Computed values

GeS, sheet by DFT-LDA -> ionization potential 5.01 eV
ordered AlP0.5As0.5 (R3m, rhombohedral), (11-20) in-plane biaxial strain of -3.6%, no out-of-plane cell relaxation by PBE+D3(BJ) -> calculated smallest direct gap 1.983 eV
ordered MoS0.25Se1.25Te0.5 (Pm, monoclinic), -1.5% strain applied along the [010] axis by PBE+D3(BJ) -> electron effective mass 0.54 m_e
gallium monotelluride, 2D slab by DFT (PBE) -> electron affinity 3.87 eV
RuCoAl2 intermetallic (Fm-3m, cubic) by DFT (PBE) -> Poisson's ratio (Hill average) 0.254, longitudinal speed of sound in a polycrystal 6.959 km/s, transverse speed of sound in a polycrystal 3.994 km/s, elastic Debye temperature 567.2 K
CSi5 (P-3m1) by GFN1-xTB (tight binding) (remark: without LO-TO splitting) -> highest zone-center phonon 639 cm-1
H2ZnSO5 (P-1), -1.2% biaxial strain in the (100) plane by r2SCAN meta-GGA -> volume 9.6 Å³/atom [expt.: unstrained H2ZnSO5 (C2/c): volume = 9.83 Å³/atom (diffraction)]
hexagonal lanthanum(III) oxide (P-3m1, trigonal) by r2SCAN meta-GGA -> volume 16.4 Å³/atom [expt.: La2O3 (Ia-3): volume = 18.62 Å³/atom (diffraction)]
VGa2 intermetallic (P6422, hexagonal) by DFT (PBEsol) -> lowest optical phonon at the zone centre (negative if imaginary) 34.76 cm⁻¹
ordered CaMg0.5Zn1.5O3 (R3, rhombohedral), -1% isotropic strain within the (0001) plane by HSE06@PBE -> calculated band gap 3.36 eV
Ag (Fm-3m), at 3 GPa by DFT (PBE) -> volume 17.3 Å³/atom [expt.: Ag (Fm-3m) at ambient pressure: volume = 16.87 Å³/atom (diffraction)]
Ge3Si3N8 (R3), +0.75% uniaxial strain along [0001] by DFT (PBEsol) (remark: doubtful) -> hole mass (harmonic mean over directions) 1.317 m_e
kesterite-type Cu2ZnGeTe4, (001) in-plane biaxial strain of +1.6%, no out-of-plane cell relaxation by r2SCAN meta-GGA -> energy relative to the unstrained cell 4.921 meV/atom, mean in-plane stress, positive in tension 1.751 GPa
Fe3AlO6 (iron aluminum oxide) (R3, rhombohedral), -1.6% strain applied along the [0001] axis by DFT (PBE) (remark: doubtful) -> hole mass (harmonic mean over directions) 1.418 m_e
Sc5InN6 (P4/mmm) by PBE0 -> calculated band gap 1.87 eV
ordered W0.5Mo0.5O2 (P-6m2, hexagonal) by r2SCAN+rVV10 -> electron effective mass 0.64 m_e
Li2NiCuO4 (lithium nickel copper oxide) (Imma, orthorhombic) by DFT (PBEsol) -> density of states within about 0.4 eV of the Fermi level 0.399 states/eV per atom, largest spin moment on one atom 0.383 μB, energy relative to the I-4m2 structure 7.85 meV/atom
Cs2MoLiF6 (cesium molybdenum lithium fluoride) (Fm-3m, cubic) by DFT (PBE) -> density 4.726 g/cm³, mean distance to the nearest neighbour 2.316 Å, lattice constant a 8.787 Å, mean distance from the Li site to its 6 nearest neighbours 2.301 Å
Sc2O2Se (I4/mmm), at 6 GPa by DFT (PBEsol) -> change in volume -5.028 %
K4SnTe4 (P-43m) by SevenNet-0 (machine-learned potential) -> shear modulus (Hill average) 3.21 GPa, Young's modulus (Hill average) 8.58 GPa, elastic constant C11 15.58 GPa, elastic constant C12 5.41 GPa, elastic constant C44 2.33 GPa, Poisson's ratio (Hill average) 0.338
ordered KCl0.5Br0.5 (P4/mmm, tetragonal), under 1.5 GPa by SCAN -> volume 30.6 Å³/atom
clinopyroxene magnesium metagermanate (C2/c, monoclinic), +3.6% strain applied along the [001] axis by DFT (PBEsol) -> lattice constant a 9.565 Å, lattice constant b 8.844 Å, lattice constant c 5.359 Å, density 4.332 g/cm³, mean distance to the nearest neighbour 1.812 Å, longest distance from Ge to its first shell of neighbours 1.834 Å [expt.: MgGeO3 (C2/c): a = 9.604, b = 8.937, c = 5.16 Å (298 K, X-ray powder diffraction, on the paper's own axes); unstrained MgGeO3 (ilmenite, R-3): density = 4.97 g/cm³]
Mn2PCl (P3m1) by DFT-LDA -> density of states at the Fermi level 0.454 states/eV per atom, mean Fermi velocity 2.033 10⁵ m/s, spin polarisation near the Fermi level -12.43 %, largest spin moment on one atom 3.533 μB
rock-salt BaS (Fm-3m), +1% uniaxial strain along [110] by PW91 (remark: without LO-TO splitting) -> highest zone-center phonon 141 cm-1 [expt.: unstrained BaS (Fm-3m): highest zone-centre phonon = 150 cm⁻¹ (infrared reflection TO mode)]
ordered Si0.5Ge0.5 (P-6m2, hexagonal) by GW (G0W0 from PBE) -> calculated band gap 0.81 eV [expt.: Si0.5Ge0.5 (alloy, amorphous): optical gap = 1.43 eV (film, hydrogenated a-Si,Ge:H, about 50 at.% Ge, magnetron sputtered, Tauc plot)]
AuCu5Sn6 (P-3m1) by DFT (PBEsol) -> density of states within about 0.4 eV of the Fermi level 0.320 states/eV per atom
InSbSe2Te (R3m, rhombohedral) by PBE+D3(BJ) -> shear modulus (Hill average) 14.06 GPa, Young's modulus (Hill average) 37.52 GPa, elastic constant C11 78.71 GPa, elastic constant C12 35.00 GPa, elastic constant C13 24.99 GPa
NbMo3S7Se (Pm, monoclinic), (001) in-plane biaxial strain of +3%, no out-of-plane cell relaxation by r2SCAN+D3(BJ) -> mean distance to the nearest neighbour 2.441 Å, shortest distance from Mo to its first shell of neighbours 2.423 Å, longest distance from Mo to its first shell of neighbours 2.558 Å
TiRu2IrO8 (titanium ruthenium iridium oxide) (P2/m, monoclinic), -0.8% strain applied along the [100] axis by vdW-DF2 -> density of states within about 0.4 eV of the Fermi level 0.618 states/eV per atom, energy relative to the unstrained cell 0.194 meV/atom, uniaxial stress, positive in tension -0.723 GPa
KLaTiO4 (P4/nmm), +0.8% biaxial strain in the (001) plane by r2SCAN meta-GGA -> calculated smallest direct gap 2.999 eV [expt.: unstrained KLaTiO4 (P4/nmm): band gap = 4.09 eV (powder)]
Mg2CdZn2Te5 (Imm2) by PBE0+D3(BJ)-ATM -> calculated band gap 2.96 eV
K3NaCrCl6 (potassium sodium chromium chloride) (R-3m, rhombohedral), under 2 GPa by DFT-LDA -> density of states within about 0.4 eV of the Fermi level 0.215 states/eV per atom, spin polarisation near the Fermi level 100 %, largest spin moment on one atom 3.930 μB